DFT results

At the DFT (PBEsol) level, In2NiIr2Ti3Si (Amm2, No. 38) (ordering with Pm symmetry, 30% of pairs unlike) (remark: doubtful: a label or description may not fit the structure that was computed) shows a relative energy vs. Amm2 ordering of 0.001 meV per atom.
At the SevenNet-0 (machine-learned potential) level, Fe2CuInS4 (I-42m, No. 121) (biaxially strained by -0.75% in the (001) plane) shows a strain-induced change in total energy of 0.380 meV per atom and a half-trace of the in-plane stress tensor (compression negative) of -0.405 GPa.
According to r2SCAN meta-GGA, Al12NiCo3Ta8 (R-3m, No. 166) has a N(E) within ~0.4 eV of EF of 0.698 states/eV per atom.
At the PET-MAD-S 1.6 (machine-learned potential) level, ZnAg2Cl4 (Aem2, No. 39) shows a heat of formation of -0.91 eV atom⁻¹.
At the DFT (PBEsol) level, K2Ca2SbBi (P4mm) shows a lowest zone-center optical phonon frequency (negative if imaginary) of 51.76 1/cm, a mean high-frequency relative permittivity of 6.686 and a zero-frequency electronic refractive index (directional average) of 2.586.
At the HSE06 hybrid DFT level, CrLaCl2F4 (I4/mmm, No. 139) ((101)-layered antiferromagnetic order) shows a calculated energy gap of 4.42 eV.
According to r2SCAN meta-GGA, GaAl2Ir3Sr3Ba3 (Cm, No. 8) (+0.8% axial strain in the [010] direction) has an a-axis length of 7.460 Å, a length of lattice vector b of 13.09 Å, a c-axis length of 9.017 Å, a D_calc of 5.405 g/cm3, a nearest-neighbor distance averaged over all atoms of 2.890 Å and a minimum first-shell coordination distance d_min of Al of 2.485 Å.
According to r2SCAN meta-GGA, C8H6N2O2Te4 (P-1, No. 2) (P = 4 GPa) has a N(E) within ~0.4 eV of EF of 0.048 states/eV per atom.
At the DFT-LDA level, HgRb2F6 (Fm-3m, No. 225) (+1.6% axial strain in the [001] direction) (remark: doubtful: the average over energy may be far from the value at the Fermi level itself, and can even change the other way) shows a N(E) within ~0.2 eV of EF of 0.940 states/eV per atom.
At the PET-OMat-S+D3(BJ) (machine-learned potential) level, C16H11ClO (P1, No. 1) shows a mean atomic volume of 9.9 Å3/atom. Experimentally, C16H11ClO (P1) has a volume of 10.22 Å³/atom (100 K, diffraction).
At the TASK level, C6H13ClN2 (Cmc2_1, No. 36) (remark: doubtful) shows a hole effective mass (harmonic mean over directions) of 7.879 m₀.
At the PET-OMat-S (machine-learned potential) level, AlTa2Hf3C2 (P3m1, No. 156) shows a lowest zone-center optical phonon frequency (negative if imaginary) of 39.33 1/cm.